Computed values

When the lutetium indium gallium oxide LuInGa$_2$O$_6$ (space group R3, no. 146) is calculated with MACE-MPA-0 (machine-learned potential), the elastic stiffness constant C$_{44}$ is 68.08 GPa, the polycrystalline Poisson's ratio ν (Hill average) is 0.321, the speed of sound (longitudinal, polycrystalline) is 6.017 km/s, the polycrystalline shear wave velocity is 3.091 km/s and the Debye temperature (elastic) is 454.6 K. When Cu is calculated with revPBE, the elastic stiffness constant C$_{44}$ is 73.40 GPa, the polycrystalline Poisson's ratio ν (Hill average) is 0.333, the speed of sound (longitudinal, polycrystalline) is 4.711 km/s, the polycrystalline shear wave velocity is 2.355 km/s and the Debye temperature (elastic) is 340.7 K. Experimentally, it has a C44 of 75.4 GPa (fcc), a Poisson's ratio of 0.343 (A1 (fcc)), a longitudinal speed of sound of 5.01 km/s (298 K), a transverse speed of sound of 2.27 km/s (approximate) and a Debye temperature of 315 K (3-layer polytype, calorimetric, Debye curve fitted where Cm = half of 3R). When wurtzite InSb (space group P63mc) is calculated with LDA (remark: doubtful), the elastic stiffness constant C$_{44}$ is 17.13 GPa, the polycrystalline Poisson's ratio ν (Hill average) is 0.311, the Vickers hardness predicted by an empirical model is 3.025 GPa, the speed of sound (longitudinal, polycrystalline) is 3.542 km/s, the polycrystalline shear wave velocity is 1.853 km/s and the Debye temperature (elastic) is 191.1 K. Measurements on InSb (F-43m) find a Poisson's ratio of 0.298 (isotropic average of measured elastic constants), a longitudinal speed of sound of 3.59 km/s (293 K), a transverse speed of sound of 1.91 km/s (293 K) and a Debye temperature of 202 K. Measurements on InSb (zinc blende, F-43m) find a microindentation hardness of 225 kgf/mm² (20 g load, PMT-3 microhardness tester). When HfZr$_3$CN$_3$ (space group R3m, no. 160) is calculated with PET-OMat-S (machine-learned potential), the elastic stiffness constant C$_{44}$ is 157.0 GPa, the polycrystalline Poisson's ratio ν (Hill average) is 0.246, the speed of sound (longitudinal, polycrystalline) is 7.016 km/s, the polycrystalline shear wave velocity is 4.073 km/s and the Debye temperature (elastic) is 583.3 K.